Simulation summary

Crystal & Space group & Case & Theory & Remark & Cell volume per atom [A^3/atom] & measured \\
\hline
MoNbS4 & Cmm2, orthorhombic & - & r2SCAN+rVV10 & - & 19 & - \\
Ca5Ge4 & C2/m, monoclinic & - & r2SCAN meta-GGA & - & 26 & - \\
Ti0.733Ta0.267C & Fm-3m & random alloy & r2SCAN meta-GGA & - & 10 & - \\
Ge3Te4 & R-3m, rhombohedral & - & r2SCAN+rVV10 & - & 27 & - \\
AgAlCd2Te4 & I-42m, tetragonal & - & r2SCAN+rVV10 & - & 32 & - \\
In7AlP8 & F-43m & - & r2SCAN+rVV10 & - & 25 & - \\
In2O4Sr & Pnma, orthorhombic & - & r2SCAN meta-GGA & - & 13 & volume 13.10 Å³/atom (diffraction) \\
(Ga0.625Y0.375)2Se3 & Cc, monoclinic & random substitutional alloy & r2SCAN meta-GGA & The cell didn't keep the structure that is given, since its atoms moved up to 2.6 Å from their sites, so its values are those of a distorted form & 27 & - \\
BaRhGa & P4/nmm & - & r2SCAN+rVV10 & - & 26 & - \\
ZnSi0.75Ge0.25N2 & Pna21 & random alloy & r2SCAN meta-GGA & - & 11 & - \\
Cr6P4U & P-6m2, hexagonal & - & r2SCAN meta-GGA & - & 14 & - \\
Ni2SbTe2 & P63/mmc & - & r2SCAN+rVV10 & - & 21 & volume 20.75 Å³/atom (diffraction) \\